compound, symmetry, case, method, remark, result, expt.
Cr₅B₃, I4/mcm, at 6 gigapascals, r²SCAN, -, a-axis length 5.377 Å; cell parameter along the c axis 9.799 Å; volumetric mass density 6.855 g/cm³; mean nearest-neighbour distance 2.065 Å; smallest first-neighbour distance of chromium 2.133 Å; distance from Cr to its farthest first-shell neighbor 2.239 Å, "Cr5B3 (I4/mcm) at ambient pressure: a = 5.37, c = 10.188 Å (diffraction)"
SnGe₂SiO₈, Cmmm, -, r²SCAN, -, a-axis length 6.218 Å; unit-cell edge length b 6.336 Å; cell parameter along the c axis 5.847 Å; volumetric mass density 6.056 g/cm³; mean nearest-neighbour distance 1.857 Å, -
Co2B, I4/mcm, -, r²SCAN, -, a-axis length 4.920 Å; cell parameter along the c axis 4.260 Å; volumetric mass density 8.289 g/cm³; mean nearest-neighbour distance 2.116 Å; smallest first-neighbour distance of cobalt 2.116 Å; distance from Co to its farthest first-shell neighbor 2.702 Å, "a = 5.006 Å (295 K, powder XRD), density 8100 kg/m³"
TaCo₄Cu, F-43m, -, GGA-PBEsol, -, a-axis length 6.510 Å; volumetric mass density 11.56 g/cm³; mean nearest-neighbour distance 2.427 Å, -
LiIn₅S₄Se₄, P-42m, -1% strain applied along the [110] axis, r²SCAN, -, a-axis length 5.667 Å; cell parameter along the c axis 11.68 Å; volumetric mass density 4.538 g/cm³; mean nearest-neighbour distance 2.499 Å; smallest first-neighbour distance of lithium 2.443 Å; distance from Li to its farthest first-shell neighbor 2.445 Å, -
CuSe₂F, C222₁, -, GGA-PBEsol, doubtful, a-axis length 6.543 Å, -
Ta₂W₃C₂N₃, Amm2, (010) in-plane biaxial strain of -4.5%, r²SCAN, -, a-axis length 2.724 Å; unit-cell edge length b 3.015 Å; cell parameter along the c axis 24.20 Å; volumetric mass density 16.36 g/cm³; mean nearest-neighbour distance 2.130 Å; smallest first-neighbour distance of nitrogen 2.113 Å, -
Zn₂Sn₂GeO₈, C2/m, -, r²SCAN, -, a-axis length 11.02 Å; unit-cell edge length b 3.126 Å; cell parameter along the c axis 10.36 Å; volumetric mass density 5.807 g/cm³; mean nearest-neighbour distance 1.944 Å; lattice angle β of the conventional cell 114.2 deg, -
B₂Al₂NP₃, P3m1, -1% strain applied along the [11-20] axis, r²SCAN, -, a-axis length 3.311 Å; cell parameter along the c axis 11.34 Å; volumetric mass density 2.832 g/cm³; mean nearest-neighbour distance 1.945 Å; smallest first-neighbour distance of boron 1.591 Å; distance from B to its farthest first-shell neighbor 2.019 Å, -
GaIn3N2Sb2, Pm, -, r²SCAN, -, a-axis length 5.810 Å; unit-cell edge length b 3.265 Å; cell parameter along the c axis 8.967 Å; volumetric mass density 6.697 g/cm³; mean nearest-neighbour distance 2.269 Å; lattice angle β of the conventional cell 91.59 deg, -
MoTlOCl4, C2, -, r²SCAN+rVV10, -, a-axis length 11.79 Å; unit-cell edge length b 4.027 Å; cell parameter along the c axis 7.342 Å; volumetric mass density 4.635 g/cm³; mean nearest-neighbour distance 2.289 Å; lattice angle β of the conventional cell 109.7 deg, -
CsUF₆, R-3, -, GGA-PBEsol, -, a-axis length 8.039 Å; cell parameter along the c axis 8.307 Å; volumetric mass density 5.196 g/cm³; mean nearest-neighbour distance 2.201 Å, a = 8.028 Å (powder X-ray diffraction)